- AuCuSnBi (space group P3m1): SevenNet-l3i5 (machine-learned potential) (remark: without LO-TO splitting) top zone-centre optical mode 151 1/cm
- chromium monosilicide (CrSi) (space group Pm-3m): DFT-PBE volume 12.0 Å3/atom [measured: CrSi (P213): volume = 12.33 Å³/atom (diffraction)]
- Ga6P5As (space group P-4m2), under uniaxial strain of -1% in the [100] direction: revPBE (remark: doubtful) electron effective mass m* 0.39 m_e
- barium titanium oxide (BaTiO3) (space group Amm2), (001) in-plane biaxial strain of +3%: DFT-PBEsol calculated direct band gap 2.549 eV [measured: unstrained BaTiO3 (tetragonal, P4mm): smallest direct gap = 3.13 eV (single crystal, 298 K, from k^2 extrapolation, optical absorption edge)]
- ordered InSe0.5S0.5, freestanding sheet, strained +0.5% along both in-plane axes: HSE06@PBE calculated Eg 2.18 eV
- ordered WSe1.25S0.75 (space group Cm), (100) in-plane biaxial strain of -2.4%: GFN1-xTB (tight binding) strain energy per atom 14.87 meV atom⁻¹, mean biaxial stress (tension positive) -5.707 GPa
- TaAsCl (space group P-6m2), P-6m2 configuration, 33% heteroatomic pairs: PBE+D3(BJ) D(E) averaged from about 0.4 eV below to about 0.4 eV above EF 0.474 states/eV per atom
- WSnS2Se2 (space group P-6m2), at the lattice parameters of WVS2Se2: PBE+D3(BJ) calculated Eg 0.00 eV
- cubic gallium(III) phosphide, (001) in-plane biaxial strain of -3%: DFT-PBE volume 20.1 Å3/atom [measured: unstrained GaP (F-43m): volume = 20.24 Å³/atom (diffraction)]
- HfTi2SiO8 (space group Pmmm), at a pressure of 2.5 GPa: DFT (r2SCAN) directionally averaged hole effective mass (harmonic mean) 2.238 m_e
- MoGaAs (space group I4mm), (110) in-plane biaxial strain of -0.8%: PET-OMAD-S (machine-learned potential) strain energy per atom 2.485 meV atom⁻¹, mean biaxial stress (tension positive) -3.363 GPa
- ordered Sn0.5Si0.5O2 (space group Pmn21), (100) in-plane biaxial strain of +1.5%: DFT-PBEsol longest center-to-vertex distance in the Sn coordination polyhedron 2.121 angstrom, (100) out-of-plane strain -0.960 %